Simulation summary

DFT-PBEsol gives ScLaBiFeO₆ (#146) ((0001)-plane biaxial strain: +0.8%) a volume of 12.9 A^3/atom. rev-vdW-DF2 predicts that SbB₃N₄ (#6) has a ⟨d⟩ from the Sb site to its 4 NNs of 2.320 Å. DFT (LDA) predicts that a 2D sheet of Hf₄ZrS₁₀ has an ionization potential (IP) of 6.42 eV. DFT-PBE gives Ba₂Ru₂N₃F₃ (#42) a volume of 19.6 A^3/atom. HSE06@PBE gives LiSrGaP₂ (#119) (in the LiBaGaP₂ lattice) a theoretical energy gap of 1.50 eV. MACE-MPA-0 (machine-learned potential) predicts that cubic BaTiO₃ ((001)-plane biaxial strain: -4.5%) has a strain-induced change in total energy of 60.15 meV per atom and a mean in-plane stress σ_∥ (positive = tensile) of -17.89 GPa. DFT-PBE predicts that MgCd₃ (#187) (remark: doubtful) has a ⟨v_F⟩ of 10.45 10⁵ m/s. HSE06@PBE gives Ta₂O₅ (#65) a theoretical energy gap of 3.98 eV. Measurements on Ta2O5 (Amm2) find a band gap of 4.0 eV (powder, diffuse reflectance).